DFT results

At the MACE-MPA-0 (a learned potential that was trained on PBE), at its own relaxed structure and not DFT's level, celestine (SrSO4) (Pnma) shows an average volume per atom of 13.5 A^3/atom. Experiment gives it a volume of 12.83 Å³/atom (diffraction).
According to r2SCAN0, tin arsenide (Sn4As3) (R-3m, No. 166) has an average volume per atom of 25.4 A^3/atom. Measurements on it find a volume of 24.76 Å³/atom (diffraction).
According to revPBE+D3, aluminum antimonide has an average volume per atom of 28.6 A^3/atom. Measurements on it find a volume of 28.86 Å³/atom (diffraction).
At the r2SCANh level, HfAu (P4/nmm) shows an average volume per atom of 19.2 A^3/atom.
At the r2SCAN+D3 level, euclase (BeAlSiO4(OH)) shows an average volume per atom of 8.6 A^3/atom. Measurements on it find a volume of 8.67 Å³/atom (diffraction).
At the optB88-vdW level, B19 TiPt (Pmma, No. 51) shows an average volume per atom of 15.6 A^3/atom. Experimentally, TiPt (Pm-3m) has a volume of 16.26 Å³/atom (diffraction).
At the BEEF-vdW level, strontium hydroxide (Pnma, No. 62) shows an average volume per atom of 12.7 A^3/atom.
According to r2SCAN+rVV10, double perovskite strontium yttrium niobate has an average volume per atom of 14.0 A^3/atom. In experiments on it, the volume is 14.05 Å³/atom (293 K, diffraction).